PBEsol gives Pb3SSe2 (space group Immm) a ΔEf of -0.5 eV/atom.
HSEsol predicts that AlN (aluminum nitride) (space group P6_3/mmc, no. 194) has a calculated minimum vertical band gap of 6.607 eV. In the lab, AlN (F-43m) shows a smallest direct gap of 5.93 eV (film, spectroscopic ellipsometry).
r2SCAN+D3(BJ) gives SI (space group Aea2, no. 41) a mean atomic volume of 33 A^3/atom.
GFN1-xTB (tight binding) predicts that HfTi3O8 (space group Cm, no. 8) (remark: doubtful) has an effective mass of electrons of 2.10 m0.